Calculated properties

Q: What does r2SCAN meta-GGA give for AlPdMg2 [P6_3/mmc, hexagonal]?
A: The volume is 18.0 Å³/atom.

Q: What does OFR2 give for CaPb2SbBr2Cl [P4/mmm, tetragonal]?
A: The density of states within about 0.2 eV of the Fermi level is 0.150 states/eV per atom.

Q: What does PET-OMat-S (machine-learned potential) give for Zn4CuPd [C2/m, monoclinic] (remark: without LO-TO splitting)?
A: The highest zone-center phonon is 207 cm-1.

Q: What does MACE-MPA-0 (machine-learned potential) give for MgCd3Hg2Te6 [P3m1] (+1.2% uniaxial strain along [1-100]) (remark: without LO-TO splitting)?
A: The highest zone-center phonon is 235 cm-1.

Q: What does HSE06 hybrid DFT give for ScBaAs [P4/nmm, tetragonal]?
A: The volume is 33.6 Å³/atom.

Task: estimate the PET-OMat-S (machine-learned potential) result for ordered HgS0.2Se0.8 [I-4, tetragonal].
Answer: volume 30.0 Å³/atom

Q: What does r2SCAN meta-GGA give for HgZn4MgSe4Te2 [Cm, monoclinic]?
A: The volume is 26.3 Å³/atom.

Task: estimate the HSE06 hybrid DFT result for Zn2As2O7 [C2/m, monoclinic] (external pressure of 15 GPa).
Answer: lowest optical phonon at the zone centre (negative if imaginary) -116.0 cm⁻¹

In experiments on BiOF (P4/nmm), the volume is 14.57 Å³/atom (diffraction).
Q: What does r2SCAN meta-GGA give for BiOF [R-3m, rhombohedral]?
A: The volume is 15.4 Å³/atom.

When unstrained Cu (Fm-3m) is measured, the volume is 11.58 Å³/atom (diffraction).
Task: estimate the MS-PBEl result for Cu (under uniaxial strain of +2% in the [110] direction).
Answer: volume 11.5 Å³/atom

Task: estimate the optB88-vdW result for InAl2BSb4 [P3m1].
Answer: density of states within about 0.2 eV of the Fermi level 0.096 states/eV per atom

Q: What does PET-MAD-S 1.6 (machine-learned potential) give for Rh4Ti [I4/m, tetragonal]?
A: The lowest optical phonon at the zone centre (negative if imaginary) is 154.3 cm⁻¹.

Task: estimate the r2SCAN-L result for Ga4AlP4Sb [Imm2].
Answer: formation energy -0.43 eV/atom

Task: estimate the rVV10 result for Sc4Ge2Br3Cl [Cm].
Answer: density of states within about 0.2 eV of the Fermi level 0.191 states/eV per atom

Q: What does DFT (PBEsol) give for NiPd4 [I4/mmm, tetragonal]?
A: The lowest optical phonon at the zone centre (negative if imaginary) is 93.63 cm⁻¹.

As measured, BiSBr (Pnma) has a smallest direct gap of 2.25 eV (nanostructure, optical absorption).
Task: estimate the evGW@r2SCAN result for BiSBr [P2_1/m, monoclinic] (+0.8% (100) biaxial strain).
Answer: calculated smallest direct gap 3.110 eV

In the lab, unstrained GaP0.4As0.6 (alloy, F-43m) shows a band gap of 1.91 eV (300 K).
Q: What does PBE0+SOC give for ordered GaP0.4As0.6 [R3m, rhombohedral] (cell parameters taken from In5P2As3)?
A: The calculated smallest direct gap is 0.309 eV.

Task: estimate the r2SCAN meta-GGA result for Hg2PbMgS4 [Cm, monoclinic].
Answer: electron effective mass 0.18 m_e

In the lab, ZnAs2 (P21/c) shows a formation enthalpy of -7.6 kcal/mol, or -0.11 eV/atom (298 K).
Q: What does DFT (PBEsol) give for ZnAs2 [P-3m1, trigonal]?
A: The formation energy is 0.09 eV/atom.

Task: estimate the r2SCAN meta-GGA result for Nb5Zr [Cmmm, orthorhombic].
Answer: volume 18.7 Å³/atom

Q: What does rVV10 give for CdI2-type SiS2 [P-3m1, trigonal] (under uniaxial strain of +0.5% in the [11-20] direction)?
A: The energy relative to the unstrained cell is 0.250 meV/atom and the uniaxial stress, positive in tension is 0.851 GPa.

Q: What does HSE06 hybrid DFT give for Al3PAs2 [I-4m2, tetragonal]?
A: The calculated smallest direct gap is 2.572 eV.

Q: What does r2SCAN meta-GGA give for Ga2B4As3Sb3 [P3m1, trigonal] (+2% (0001) biaxial strain)?
A: The volume is 19.5 Å³/atom.

Task: estimate the SevenNet-l3i5 (machine-learned potential) result for Sn3Ba2O8 [C2/m, monoclinic].
Answer: shear modulus (Hill average) 35.48 GPa, Young's modulus (Hill average) 94.69 GPa, Poisson's ratio (Hill average) 0.335, longitudinal speed of sound in a polycrystal 4.987 km/s, transverse speed of sound in a polycrystal 2.486 km/s and elastic Debye temperature 323.7 K